Simulation summary

[RPBE] TeZn (space group P6_3mc, #186), initialized in form 1 of P63mc (remark: doubtful: it includes the strain energy of another functional's geometry): enthalpy of formation = -0.47 eV/atom; vs measured: TeZn (F-43m): formation enthalpy = -119 kJ/mol, or -0.618 eV per atom (at 298 K)
[DFT-r2SCAN] Bi2MgS6Ti (space group R3, #146) (remark: doubtful: it includes the strain energy of another functional's geometry): enthalpy of formation = -0.96 eV/atom
[PBE+D3(BJ)] β-GaSe: enthalpy of formation = -0.56 eV/atom; vs measured: GaSe (phase not stated): formation enthalpy = -146.4 kJ/mol (298 K)
[DFT-PBE] Fe2LaSmSn4 (space group Cmcm, #63): enthalpy of formation = -0.30 eV/atom
[PBE+U] SrV2B2O7 (space group R32): enthalpy of formation = -2.79 eV/atom
[DFT-PBE] GeSiTi2 (space group Pmmm, #47): enthalpy of formation = -0.48 eV/atom
[MACE-MPA-0 (machine-learned potential)] Ga2NbO8Sb (space group Cm, #8): enthalpy of formation = -2.04 eV/atom
[MACE-MPA-0 (machine-learned potential)] Ti2AlC MAX phase (space group P63/mmc): enthalpy of formation = -0.74 eV/atom
[DFT-r2SCAN] LuNi5 (space group P6/mmm) (remark: doubtful: it includes the strain energy of another functional's geometry): enthalpy of formation = -0.30 eV/atom
[DFT (LDA)] Cd3SSe2 (space group Imm2, #44): enthalpy of formation = -0.57 eV/atom
[DFT-PBE] CdS3Si, two-dimensional (2D) nanosheet (remark: doubtful: it includes the strain energy of another functional's geometry): enthalpy of formation = -0.24 eV/atom
[DFT-PBEsol] CrN5Nb2Ta2 (space group C2/m, #12): enthalpy of formation = -1.04 eV/atom
[DFT (LDA)] Cl2INaO2 (space group Cmcm, #63) (remark: doubtful: it includes the strain energy of another functional's geometry): enthalpy of formation = -1.06 eV/atom
[MACE-MPA-0 (machine-learned potential)] Ag6Al5O12Sc (space group P-31m, #162): enthalpy of formation = -2.13 eV/atom
[PET-OMAD-S (machine-learned potential)] MgAl7 (space group R-3m): enthalpy of formation = 0.02 eV/atom
[DFT-PBE] Al2CoPd4 (space group Pnma, #62): enthalpy of formation = -0.59 eV/atom
[MS2] AuF6GaRb2 (space group Fm-3m, #225) (remark: doubtful: it includes the strain energy of another functional's geometry): enthalpy of formation = -2.14 eV/atom
[AM05] AlB2Re2 (space group Cmmm, #65) (remark: doubtful: it includes the strain energy of another functional's geometry): enthalpy of formation = -0.26 eV/atom
[rVV10] C3HfNbTa (space group I4mm, #107) (remark: doubtful: it includes the strain energy of another functional's geometry): enthalpy of formation = -0.69 eV/atom
[DFT-r2SCAN] GeNi4Si (space group C2/m, #12) (remark: doubtful: it includes the strain energy of another functional's geometry): enthalpy of formation = -0.27 eV/atom
[DFT-PBE] AgS2Zr (space group R3m, #160): enthalpy of formation = -0.97 eV/atom
[PET-OMat-S (machine-learned potential)] As2Ga5Sb3 (space group R3m, #160): enthalpy of formation = -0.19 eV/atom
[MACE-MPA-0 (machine-learned potential)] Al2Ga2Ni7 (space group P-6m2, #187): enthalpy of formation = -0.37 eV/atom
[DFT-PBE] Zr6Mn7Ga8Ge8 (space group I4/mmm): enthalpy of formation = -0.33 eV/atom